First-principles data

We ran DFT-PBE on BiSb₃Se₂Te₄ (space group Cm) and found that its E_f is -0.19 eV/atom.
We ran HSEsol on an atomically thin sheet of tin telluride (space group R3̄m) (3-layer-thick film) and found that its calculated direct band gap is 0.237 eV. In the lab, SnTe (ferroelectric distorted rock salt, 1 unit cell thick, Fm-3m) shows a band gap of 1.5 eV (few layers, film, 0.63 nm, (001) face, 4.7 K, scanning tunneling spectroscopy).
When Sn substituting for In in In2GaAlO6 (space group P-6m2) (1 in 6) is calculated with DFT-PBE, the cell length a is 3.331 Å, the c lattice constant is 12.26 Å, the mean distance between the dopant and its 6 nearest neighbours is 2.140 Å and the ΔV/V (per-atom volumes) is 1.268 %.
When ordered Hf₀.₅Ti₀.₅O₂ (110) (space group I4₁md) (4.7 Å thick layer) is calculated with DFT-HSE06, the ionization potential is 8.94 eV.
When the (11-20) surface of HfTaN2 (space group P-6m2) (4.5 Å film) is calculated with DFT (LDA) (remark: doubtful: it includes the strain energy of another functional's geometry), the specific surface energy is 3.10 J/m^2.
We ran DFT-PBE on a neutral O interstitial in CdMgS2 (space group P3m1) (36-atom cell) and found that its maximum displacement of a host atom from its unrelaxed position is 0.685 Å.
We ran DFT-PBEsol on the point defect S_B in alpha-molybdenum diboride (space group P6/mmm) (1 in every 16 substituted) and found that its electronic DOS in a window of about ±0.4 eV centered on the Fermi energy is 0.344 states/eV per atom.
We ran DFT-PBE on ordered InAs₀.₂₅Sb₀.₅P₀.₂₅ (space group Pm) and found that its E_f is -0.13 eV/atom.
We ran PET-OMat-S (machine-learned potential) on the neutral point defect V_In in ordered Al₀.₇₅In₀.₂₅P (space group P4̄3m) (32-site supercell, all Δμ = 0 relative to the elemental phases) and found that its defect formation enthalpy ΔHf is 4.31 eV.
We ran DFT-PBE on the point defect P_S in 1T-hafnium disulfide (doped at 1 in 18, biaxially strained by +1.6% in the (0001) plane) (remark: doubtful: it includes the strain energy of another functional's geometry) and found that its substitution energy is 2.72 eV.
When ordered MnSi₀.₅Ge₀.₅ (space group P2₁) is calculated with DFT-r2SCAN (remark: doubtful: it includes the strain energy of another functional's geometry), the E_f is -0.17 eV/atom.
We ran DFT-PBE on ordered Ga₀.₅Al₀.₅P (110) (space group I4̄2d) (3.9 Å thick layer) and found that its ionization potential is 5.86 eV.
We ran DFT-PBE on a neutral Al vacancy (site 3 of 4) in Al4As3Sb (space group R3m) (32-atom cell) and found that its average outward breathing displacement of the defect's nearest neighbours is -0.258 Å and its maximum displacement of a host atom from its unrelaxed position is 0.320 Å.
When Ir3Co3Al2 (space group P-6m2) is calculated with MACE-MPA-0 (machine-learned potential), the G_Hill is 77.35 GPa, the Young's modulus (Voigt–Reuss–Hill average) is 207.2 GPa, the single-crystal elastic constant C11 is 331.7 GPa, the single-crystal elastic constant C12 is 172.7 GPa, the single-crystal elastic constant C13 is 138.4 GPa and the single-crystal elastic constant C33 is 370.3 GPa.
We ran DFT-PBE on Mg₂Cd₃ZnO₆ (space group C2/m) and found that its ρ is 6.514 g/cc, its mean nearest-neighbor separation is 2.217 Å, its cell length a is 14.03 Å, its lattice parameter b is 3.185 Å, its c lattice constant is 6.447 Å and its interaxial angle β in the conventional cell is 104.3 deg.
When ordered In₀.₅Al₁.₅O₃ (space group R3) is calculated with DFT-PBEsol, the calculated maximum gap around the Fermi energy is 3.678 eV and the calculated energy gap between occupied and unoccupied states is 3.678 eV.